Crystal; Space group; Case; Theory; Remark; Result; experiment
Cr5O12; Pbcn; -; r²SCAN+U; without LO-TO splitting; highest phonon wavenumber at q = 0 (without LO–TO splitting) 1102 cm⁻¹; -
MgTi₂O₁₀P₂; P2₁/c; -; r²SCAN0; -; theoretical Eg 6.29 eV; band gap 3.37 eV (powder, diffuse reflectance)
ScAuO₂; P6₃/mmc; -; Boltzmann equation in r²SCAN; -; "relative coherence contribution to the lattice thermal conductivity at 300 K (BTE, r2SCAN) 1.03 %; lattice thermal conductivity anisotropy ratio κ_max/κ_min at 300 K (BTE, r2SCAN) 1.63; smallest eigenvalue of the κL tensor at 300 K (r2SCAN-BTE) 15.30 W/(m K); mean relative phonon linewidth at 300 K (BTE, r2SCAN) 1.46 %; isotropic average of the lattice thermal conductivity at 300 K at the r2SCAN level 18.5 W/(m K)"; -
NbMo4; C2/m; (11-1) surface; r2SCAN; -; electron work function 3.92 eV; -
perovskite AlTi₃C; -; -; r2SCAN; -; "shear modulus 109 GPa; Young's modulus 267 GPa"; shear modulus 83.4 GPa (powder), Young's modulus 208.9 GPa (powder)
CaC2O4; Pmna; -; r2SCAN; -; incompressibility 52 GPa; -
Ta₃HfC₄; Pm-3m; -; Eliashberg theory (on r²SCAN's linear response, with PBEsol's spin-orbit correction); -; "r2SCAN electronic specific heat coefficient γ, including any spin-orbit correction 9.66 mJ/(mol K²); superconducting transition temperature from anisotropic Eliashberg theory in r2SCAN, including any correction for spin-orbit coupling 9.1 K; electron-phonon coupling constant λ 0.84; superconducting Tc within the isotropic approximation to Eliashberg theory 8.6 K; superconducting gap variation across the Fermi surface (r2SCAN, SOC-corrected where applicable) 41 %; London magnetic penetration depth of the defect-free crystal (r2SCAN plus any SOC correction) 37 nm"; -
Pd₂Y₃; R-3; -; r²SCAN+rVV10; -; "plasma frequency ωp along a 1.78 eV; ωp,b 1.78 eV; Drude plasma frequency for E ∥ c 2.11 eV; largest principal plasma frequency 2.11 eV"; -
Hg2SeS; P-4m2; (102) surface; r2SCAN; -; E_surf 0.19 J m-2; -
FeY₆Si₂S₁₄; P3; -; HSE06; -; theoretical Eg 2.54 eV; -
Pd₁₂HfLa₃; P4/mmm; -; the Boltzmann equation for a metal (on r²SCAN's electron-phonon coupling, with PBEsol's spin-orbit correction); -; "electron λ_mfp (300 K, r2SCAN, any SOC correction applied) 24.4 nm; ρph(300 K) 11.03 μΩ-cm; r2SCAN square-wire resistivity ρ (w = 8 nm, T = 300 K, any SOC correction included) 19.2 μΩ-cm; r2SCAN Drude scattering time τ of electrons at 300 K, including any SOC correction 32.2 fs; resistivity anisotropy ρ_max/ρ_min (r2SCAN, with any spin-orbit correction) 1.11; lowest principal value of ρe-ph at 300 K from r2SCAN with any correction for spin-orbit interaction 10.67 μΩ-cm"; -
smithite (AgAsS₂); -; -; TASK; -; theoretical smallest vertical gap minus fundamental gap at the TASK level 0.09 eV; -